Calculated properties

Crystal	Symmetry	Case	experiment	Theory	Calculated band gap [eV]
rhombohedral gallium arsenide (GaAs)	No. 166	(0001) slab, 20.0 Å film	bulk GaAs (cubic, F-43m): band gap 1.4 eV (298 K)	WC	0.0
tetragonal scandium phosphate (ScPO₄)	No. 82	(100) slab, 11.4 Å film	bulk ScPO4 (I41/amd): optical gap 7.5 eV (powder, exciton peak in VUV luminescence excitation spectrum)	r2SCAN	3.4
VNbS4	Cmmm	(010) surface, 4.1 Å film	-	vdW-DF-cx	0.0
Hf2N2O	Cm	-	-	HSE06@PBE	3.1